ordered Cd0.2Hg0.4Zn0.4S in R3m; DFT-PBEsol; lowest zone-center optical phonon frequency (negative if imaginary): 20.74 1/cm
Cu2GeS2Se in Imm2; DFT-PBEsol; B0: 81 GPa
B4Co2Ta in Immm; DFT-HSE06 (remark: without LO-TO splitting); maximum zone-center phonon frequency (no LO-TO splitting): 837 1/cm
CsZnInBr2Cl4 in C2; DFT-r2SCAN; theoretical lowest direct bandgap: 3.925 eV
CsGaTe2 in P-1; PET-OMAD-S (machine-learned potential) (remark: doubtful); mean atomic volume: 38.9 Å3/atom; vs lab value: CsGaTe2 (C2/c): volume 38.40 Å³/atom (diffraction)
Cd3Hg2Se5 in R3m, on the lattice of Cd3Hg2S5; PET-OMAD-S+D3(BJ) (machine-learned potential); lowest zone-center optical phonon frequency (negative if imaginary): -26.62 1/cm
HgGaAlS3Se in P1; SevenNet-l3i5 (machine-learned potential) (remark: without LO-TO splitting); maximum zone-center phonon frequency (no LO-TO splitting): 422 1/cm
LiSe3S5 in P1; rVV10; mean shortest distance from S to any other atom: 2.025 Å
CaLa2Ir in R3m; optB88-vdW; D(E) averaged from about 0.2 eV below to about 0.2 eV above EF: 1.104 states/eV per atom; average vF: 2.864 10⁵ m/s
Al3Ni5 in Cmmm, (100) in-plane biaxial strain of +2%; DFT-r2SCAN; D(E) averaged from about 0.2 eV below to about 0.2 eV above EF: 0.515 states/eV per atom; E(ε) − E(0): 4.519 meV atom⁻¹; average in-plane stress (σxx + σyy)/2 (tensile > 0): 2.319 GPa
GaNiW in P-62m; DFT-HSE06; theoretical energy band gap: 0.00 eV
Sc2Te in I4/mmm, (001) in-plane biaxial strain of -1.5%; BEEF-vdW; D(E) averaged from about 0.2 eV below to about 0.2 eV above EF: 0.928 states/eV per atom; E(ε) − E(0): 3.974 meV atom⁻¹; average in-plane stress (σxx + σyy)/2 (tensile > 0): -1.914 GPa
CdPbSn2Te4 in P2/m, uniaxial [001] strain of -2.4%; DFT-r2SCAN; lattice constant a: 7.813 Å; lattice constant b: 4.521 Å; unit-cell edge length c: 7.601 Å; mass density: 7.005 g/cm³; mean nearest-neighbour distance: 3.125 Å; smallest first-neighbour distance of tellurium: 3.084 Å
AlAs3GaIn in P3m1; PBEsol on HSE06 bands + SOC; basal-plane hole mobility at 300 K: 498.0 cm2/V·s; hole mobility parallel to c at T = 300 K: 88.26 cm2/V·s; longitudinal hole mobility μh (along the stress, T = 300 K): 88.26 cm2/V·s; average μh normal to the stress axis at 300 K: 498.0 cm2/V·s
tin monophosphide in R3m; rVV10; lowest zone-center optical phonon frequency (negative if imaginary): 42.38 1/cm
CuMo in P4/mmm; PET-OMAD-S (machine-learned potential) (remark: without LO-TO splitting); maximum zone-center phonon frequency (no LO-TO splitting): 247 1/cm